Simulation summary

A neutral vacant Zn site in ScZnAlO4 in R3m (28-atom cell) was studied in PBE0, where its theoretical largest spacing between adjacent energy levels near the Fermi level equals 4.032 eV, its theoretical energy gap between occupied and unoccupied states equals 1.732 eV, its cell spin magnetic moment equals 2 μ_B and its maximum local spin moment equals 0.525 μ_B.
A neutral vacant Te site (site 4 of 4) in Ge7S2SeTe4 in Cm (42-atom cell) was studied in PBE0@PBE, where its theoretical largest spacing between adjacent energy levels near the Fermi level equals 1.141 eV and its theoretical energy gap between occupied and unoccupied states equals 1.141 eV.
Within PBE+D3, a neutral Se vacancy (site 2 of 4) in InGa3Se4 in P3m1 (32-atom cell) is found to have a theoretical largest spacing between adjacent energy levels near the Fermi level of 0.380 eV and a theoretical energy gap between occupied and unoccupied states of 0.305 eV.
Within DFT (PBEsol), GeSi7 in Amm2 is found to have a theoretical largest spacing between adjacent energy levels near the Fermi level of 0.454 eV and a theoretical energy gap between occupied and unoccupied states of 0.454 eV.
Substitutional F on the O site (site 6 of 6) in La3YO6 in Pm (8.33% F) was studied in PBE0 (remark: doubtful: the moment doesn't fit the electron count, so bands are partly filled on this k-mesh), where its theoretical largest spacing between adjacent energy levels near the Fermi level equals 4.425 eV, its theoretical energy gap between occupied and unoccupied states equals 0.000 eV, its cell spin magnetic moment equals 0.500 μ_B and its maximum local spin moment equals 0.044 μ_B.
Within PBE+D3(BJ)-ATM, substitutional Mg on the Al site in ScAl2Ga3As6 in P31m (1 in 6) is found to have a theoretical largest spacing between adjacent energy levels near the Fermi level of 0.824 eV and a theoretical energy gap between occupied and unoccupied states of 0.000 eV.
Substitutional Zn on the Al site in Sc2InAlN4 in C2/m (1 in 4) was studied in DFT (PBE), where its theoretical largest spacing between adjacent energy levels near the Fermi level equals 1.724 eV and its theoretical energy gap between occupied and unoccupied states equals 0.000 eV.
Li2GaAlO4 in C2221 was studied in DFT (LDA), where its theoretical largest spacing between adjacent energy levels near the Fermi level equals 3.902 eV and its theoretical energy gap between occupied and unoccupied states equals 3.902 eV.
In experiments on undoped SiO2 (P42/mnm), the optical gap is 8.75 eV (single crystal, 290 K, optical absorption threshold). The neutral O self-interstitial in rutile-type SiO2 (24-atom cell) was studied in HSE06@PBE, where its theoretical largest spacing between adjacent energy levels near the Fermi level equals 7.576 eV and its theoretical energy gap between occupied and unoccupied states equals 7.576 eV.
In experiments on undoped AlAs (F-43m), the band gap is 2.16 eV (approximate). Substitutional Zn on the Al site in zinc-blende AlAs (12.5% Zn) was studied in WC, where its theoretical largest spacing between adjacent energy levels near the Fermi level equals 1.282 eV and its theoretical energy gap between occupied and unoccupied states equals 0.000 eV.
In the lab, undoped WSe2 (2H, P63/mmc) shows a band gap of 1.2 eV (bulk, indirect). Within PBE+D3(BJ), a neutral vacant Se site in 2H-WSe2 (24-atom cell) is found to have a theoretical largest spacing between adjacent energy levels near the Fermi level of 0.530 eV and a theoretical energy gap between occupied and unoccupied states of 0.530 eV.
Experiment gives undoped PbTe (Fm-3m) a band gap of 0.32 eV (direct). Substitutional Se on the Te site in rock-salt PbTe in Fm-3m (1 in 16) was studied in HSE06@PBE, where its theoretical largest spacing between adjacent energy levels near the Fermi level equals 0.767 eV and its theoretical energy gap between occupied and unoccupied states equals 0.767 eV.